| compound | space group | method | remark | result | expt. |
|---|---|---|---|---|---|
| Ag₂MnSSe₃ | Pmn2₁, No. 31 | r2SCAN+rVV10 | the magnetic order is undecided | maximum on-site magnetic moment 3.95 μ_B; magnetisation μ0M 0.00 T; spin polarization ratio at the Fermi energy (absolute value) 0.00 %; energy by which FM order is favored over the best competing order -3 meV per magnetic atom | - |
| BiNi₃O₆ | Pc, No. 7 | r2SCAN+U+rVV10 | the magnetic order is undecided | maximum on-site magnetic moment 1.67 μ_B; magnetisation μ0M 0.11 T; spin polarization ratio at the Fermi energy (absolute value) 91 %; energy by which FM order is favored over the best competing order -10 meV per magnetic atom | - |
| Cu2CoScO5 | P63mc | r2SCAN+U | the magnetic order is undecided | maximum on-site magnetic moment 2.15 μ_B; magnetisation μ0M 0.00 T; spin polarization ratio at the Fermi energy (absolute value) 0.00 % | - |
| Fe₆SbSn | P6̄m2, No. 187 | DFT (r2SCAN) | - | maximum on-site magnetic moment 2.77 μ_B; magnetisation μ0M 1.64 T; spin polarization ratio at the Fermi energy (absolute value) 44 %; energy by which FM order is favored over the best competing order 52 meV per magnetic atom | - |
| BaFe₂O₄ | P6₃, No. 173 | DFT (r2SCAN) | - | maximum on-site magnetic moment 3.50 μ_B; magnetisation μ0M 0.00 T; energy by which FM order is favored over the best competing order -443 meV per magnetic atom | BaFe2O4 (gamma, stuffed tridymite, orthorhombic Cmc2_1, Cmc21): ordered moment = 3.74 μB (for Fe, 300 K, neutron powder diffraction) |
| Mn₃O₈Re | P3̄m1, No. 164 | DFT (r2SCAN) | - | maximum on-site magnetic moment 3.03 μ_B; energy by which FM order is favored over the best competing order -58.2 meV per magnetic atom | - |
| CuFeMnRuTi₂ | P4/nmm, No. 129 | DFT (r2SCAN) | the magnetic order is undecided | maximum on-site magnetic moment 3.75 μ_B; magnetisation μ0M 0.04 T; spin polarization ratio at the Fermi energy (absolute value) 6 %; energy by which FM order is favored over the best competing order -93.1 meV per magnetic atom | - |
| Al₈Cr₄Nb | I4/mmm, No. 139 | DFT (r2SCAN) | - | maximum on-site magnetic moment 2.54 μ_B; magnetisation μ0M 0.00 T; spin polarization ratio at the Fermi energy (absolute value) 0.00 %; energy by which FM order is favored over the best competing order -229 meV per magnetic atom | - |
| As₂SnV | P2₁/m, No. 11 | r2SCAN+rVV10 | - | maximum on-site magnetic moment 1.81 μ_B; magnetisation μ0M 0.00 T; spin polarization ratio at the Fermi energy (absolute value) 0.00 %; energy by which FM order is favored over the best competing order -89 meV per magnetic atom | - |
| O₇Ru₂Ti | P2₁/c, No. 14 | r2SCAN+rVV10 | - | maximum on-site magnetic moment 1.23 μ_B; magnetisation μ0M 0.00 T | - |
| CoCuMg | Imma, No. 74 | DFT (r2SCAN) | - | maximum on-site magnetic moment 1.67 μ_B; magnetisation μ0M 0.00 T; spin polarization ratio at the Fermi energy (absolute value) 0.00 %; energy by which FM order is favored over the best competing order -59 meV per magnetic atom | - |
| CoMoPt₂ | Pmma, No. 51 | DFT (r2SCAN) | the magnetic order is undecided | maximum on-site magnetic moment 2.10 μ_B; magnetisation μ0M 0.00 T; spin polarization ratio at the Fermi energy (absolute value) 0.00 %; energy by which FM order is favored over the best competing order -1 meV per magnetic atom | - |
| CrIrO₅ | C2, No. 5 | DFT (r2SCAN) | - | maximum on-site magnetic moment 1.03 μ_B; magnetisation μ0M 0.00 T; spin polarization ratio at the Fermi energy (absolute value) 0.00 %; energy by which FM order is favored over the best competing order -6 meV per magnetic atom | - |
| CrNiV₂ | Ama2, No. 40 | DFT (r2SCAN) | - | maximum on-site magnetic moment 1.88 μ_B; magnetisation μ0M 0.17 T; spin polarization ratio at the Fermi energy (absolute value) 3 % | - |
| CSn₄ | P3̄m1, No. 164 | DFT (r2SCAN) | the magnetic order is undecided | maximum on-site magnetic moment 0.20 μ_B; magnetisation μ0M 0.01 T; spin polarization ratio at the Fermi energy (absolute value) 3 % | - |
| O₂W | C2/c, No. 15 | r2SCAN+U | - | maximum on-site magnetic moment 0.97 μ_B; magnetisation μ0M 0.59 T | - |
| AlMnO₅Zr | Cmc2₁, No. 36 | hybrid DFT (HSE06) | - | maximum on-site magnetic moment 3.21 μ_B; magnetisation μ0M 0.00 T; energy by which FM order is favored over the best competing order -9 meV per magnetic atom | - |
| FeMgO₄V | Imma, No. 74 | r2SCAN+U | the magnetic order is undecided | maximum on-site magnetic moment 3.93 μ_B; magnetisation μ0M 0.47 T | - |
| Cu₄FeIn₈Mn₃O₂₀ | P6̄m2, No. 187 | r2SCAN+U | the magnetic order is undecided | maximum on-site magnetic moment 3.79 μ_B; magnetisation μ0M 0.18 T; energy by which FM order is favored over the best competing order -115 meV per magnetic atom | - |
| Fe₂Si₄Y₃ | Amm2, No. 38 | DFT (r2SCAN) | the magnetic order is undecided | maximum on-site magnetic moment 2.67 μ_B; magnetisation μ0M 0.32 T; spin polarization ratio at the Fermi energy (absolute value) 8 %; energy by which FM order is favored over the best competing order 1 meV per magnetic atom | - |
| Li3MgNiZn3P4 | P-43m | DFT (r2SCAN) | the magnetic order is undecided | maximum on-site magnetic moment 0.61 μ_B; magnetisation μ0M 0.00 T; spin polarization ratio at the Fermi energy (absolute value) 0.00 %; energy by which FM order is favored over the best competing order -4 meV per magnetic atom | - |
| IrO₆YZr | P2₁/c, No. 14 | DFT (r2SCAN) | - | maximum on-site magnetic moment 0.76 μ_B; magnetisation μ0M 0.00 T; energy by which FM order is favored over the best competing order -55.9 meV per magnetic atom | - |
| GaMoO₃ | R3̄, No. 148 | hybrid DFT (HSE06) | - | maximum on-site magnetic moment 1.74 μ_B; magnetisation μ0M 0.65 T | - |
| W3Ru3Cd | Cm | DFT (r2SCAN) | the magnetic order is undecided | maximum on-site magnetic moment 0.33 μ_B; magnetisation μ0M 0.01 T; spin polarization ratio at the Fermi energy (absolute value) 1 %; energy by which FM order is favored over the best competing order 0.0 meV per magnetic atom | - |
| spinel CoNi₂O₄ | Fd3̄m, No. 227 | r2SCAN+U | - | maximum on-site magnetic moment 2.71 μ_B; magnetisation μ0M 0.17 T; spin polarization ratio at the Fermi energy (absolute value) 100 %; energy by which FM order is favored over the best competing order -106 meV per magnetic atom | - |
| FeO₁₀TaY₄ | Pm, No. 6 | r2SCAN+U | - | maximum on-site magnetic moment 3.84 μ_B; magnetisation μ0M 0.00 T; energy by which FM order is favored over the best competing order -120 meV per magnetic atom | - |
| Au₂CoTe₅ | P1̄, No. 2 | r2SCAN+rVV10 | the magnetic order is undecided | maximum on-site magnetic moment 0.14 μ_B; magnetisation μ0M 0.00 T; spin polarization ratio at the Fermi energy (absolute value) 14 %; energy by which FM order is favored over the best competing order 0.0 meV per magnetic atom | - |
| Cu5O4 | Cmmm | r2SCAN+U | - | maximum on-site magnetic moment 0.62 μ_B; energy by which FM order is favored over the best competing order -38 meV per magnetic atom | - |
| Pt2SnVSe6 | P21/m | r2SCAN+rVV10 | the magnetic order is undecided | maximum on-site magnetic moment 1.96 μ_B; magnetisation μ0M 0.00 T; spin polarization ratio at the Fermi energy (absolute value) 0.00 %; energy by which FM order is favored over the best competing order -16 meV per magnetic atom | - |
| Al₂FeNi₉ | P3̄m1, No. 164 | DFT (r2SCAN) | - | maximum on-site magnetic moment 3.22 μ_B; magnetisation μ0M 0.64 T; spin polarization ratio at the Fermi energy (absolute value) 50 %; energy by which FM order is favored over the best competing order 56 meV per magnetic atom | - |
| Co₅Ni₃ | Pm3̄m, No. 221 | DFT (r2SCAN) | - | maximum on-site magnetic moment 2.10 μ_B; magnetisation μ0M 1.56 T; spin polarization ratio at the Fermi energy (absolute value) 74 %; energy by which FM order is favored over the best competing order 21 meV per magnetic atom | - |
| Al₄Mo₃Ti₉ | Pmm2, No. 25 | DFT (r2SCAN) | - | maximum on-site magnetic moment 1.15 μ_B; magnetisation μ0M 0.00 T; spin polarization ratio at the Fermi energy (absolute value) 0.00 %; energy by which FM order is favored over the best competing order -13 meV per magnetic atom | - |